Simulation summary

Formula	Symmetry	Theory	Calculated energy band gap [eV]	experiment
monoclinic KClO₃	-	HSE06	7.18	band gap = 8.0 eV (reflection and photoemission yield spectra)
Ni₃(BO₃)₂ kotoite	-	r²SCAN	2.51	-
Ba₂MgH₆	P3̄m1	HSE06	3.89	-
Co₇Ni₃Ga₄	R3	r²SCAN	0.00	-
Ba₂CdTe₂Cl₂	P4̄m2	r2SCAN+rVV10	1.81	-
ZnAl₂Se₄	Pm	HSEsol	2.09	ZnAl2Se4 (phase not stated): band gap = 3.68 eV (single crystal, 10 K, direct, A exciton series limit, E||c, excitonic reflection spectra)
Cs₄Au₂O	I4/mmm	HSE06	1.37	-
RuOs2O6	P42/mnm	PBEsol	0.00	-
Tl₂CuF₄	P2₁/c	HSE06	2.85	-
CsCl-type CsI	-	HSE06	4.71	band gap = 6.3 eV (B2 (CsCl-type))
MnHfF₈	C2/c	HSE06	4.71	-
Li₄Cu₂Se₃	Imm2	r2SCANh	2.31	-